| Crystal | Space group | System | Functional | Remark | Result | measured |
|---|---|---|---|---|---|---|
| Sn2 Y1 Zn1 | - | (100) slab, about 9 Å thick, with Ge for the outermost Sn | r2SCAN | - | density of states within about 0.2 eV of the Fermi level 0.426 states/eV per atom | - |
| (11-20) Au1 Co1 O2 surface | R-3m, no. 166 | 12.9 Å film | HISS | - | electron affinity 3.88 eV | - |
| In2 Se6 Zn3 | R3, no. 146 | point defect Zr_In (site 2 of 2), 1 in 6 | LDA | doubtful: it includes the strain energy of another functional's geometry | substitution energy -0.53 eV | - |
| Nb7 Ta1 | I4/mmm, no. 139 | point defect N_i^{0}, 32-atom cell, Ta-rich | r2SCAN | - | formation energy -2.70 eV | - |
| Pb4 Se2 Sn1 Te3 | Imm2, no. 44 | - | HSE06 | - | calculated band gap 0.71 eV | - |
| ZrPdSi | Pnma | Mn substituting for Pd, 1 in 8 | HSE06 | doubtful: the moment doesn't fit the electron count, so bands are partly filled on this k-mesh | calculated gap between filled and empty levels 0.000 eV; net spin moment of the cell 3.5 μB; largest spin moment on one atom 3.843 μB | - |
| Hf1 N6 Nb2 Ta3 | P3m1, no. 156 | point defect Hf_Ta^{0} (site 3 of 3), 48-atom cell, from the pure elements | PET-OMAD-S (machine-learned potential) | - | formation energy -1.14 eV | - |
| Al1 Ga1 Sc1 | P-6m2, no. 187 | point defect W_Sc, 1 in 12 | r2SCAN | - | lattice constant a 4.332 Å; lattice constant c 3.213 Å; mean distance from the doped site to its 14 nearest neighbours 2.984 Å; change in volume per atom -1.724 % | - |
| B2 TiRu | Pm-3m, no. 221 | - | r2SCAN | - | lattice constant a 3.067 Å | a = 3.06 Å |
| Ta2NbP3 | R32 | (10-10) surface, 6.6 Å film | r²SCAN+SOC | - | work function 4.33 eV | - |
| Ta | P63/mmc, no. 194 | point defect Ti_Ta (16-fold site), 1 in 36 | HSE12s | - | density of states within about 0.4 eV of the Fermi level 0.709 states/eV per atom | - |
| Mo4 Ta1 W2 | Cm, no. 8 | - | EAM (force field) | - | volume 16.1 Å³/atom | - |
| Rb2NbCl6 | Fm-3m | (111) surface, 23.0 Å film | r²SCAN+SOC | - | density of states within about 0.2 eV of the Fermi level 1.148 states/eV per atom | - |
| Ga2 In2 S3 Te1 | P3m1, no. 156 | point defect Ga_Te^{0}, 32-atom cell, from the pure elements | rVV10 | - | formation energy 1.66 eV | - |
| (101) Ge4 Pd5 Pt4 surface | I4/m, no. 87 | 11.1 Å film | HSE06 | - | work function 4.98 eV | - |
| CsCl-type CoSi | Pm-3m, no. 221 | point defect Nb_Co, 12.5% Nb | LDA | doubtful | net spin moment of the cell 0.000 μB; largest spin moment on one atom 0.000 μB | - |
| (010) Au5 Cu6 Ni1 surface | Cmmm, no. 65 | 11.7 Å film | HSE06 | - | calculated band gap 0.00 eV | - |
| Nb1 Rh1 | P4/mmm, no. 123 | point defect Sc_Nb, 1 in 16 | HSE06 | - | density of states within about 0.4 eV of the Fermi level 0.712 states/eV per atom | - |
| Br1 Cs1 | P63/mmc, no. 194 | - | HSE06 | - | volume 49.3 Å³/atom | - |
| Al1 Mo6 Ti2 | C2/m, no. 12 | - | MACE-MPA-0 (machine-learned potential) | - | lowest optical phonon at the zone centre (negative if imaginary) 145.4 cm⁻¹ | - |
| LuTlPo2 | R-3m | (11-20) surface, 13.2 Å film | r2SCAN | - | surface energy 0.43 J/m2 | - |
| Al5 Mo2 Ru1 | P4/mmm, no. 123 | point defect V_Ru^{0}, 32-atom cell, from the pure elements | PET-MAD-S 1.6 (machine-learned potential) | - | formation energy 0.57 eV | - |
| (110) Se5 Sr1 Y4 surface | C2/m, no. 12 | 7.7 Å film | rVV10 | - | work function 3.60 eV | - |
| (110) Pd4 Ru1 Sc5 surface | P4/mmm, no. 123 | 9.1 Å film | r²SCAN+SOC | doubtful | density of states within about 0.2 eV of the Fermi level 0.565 states/eV per atom | - |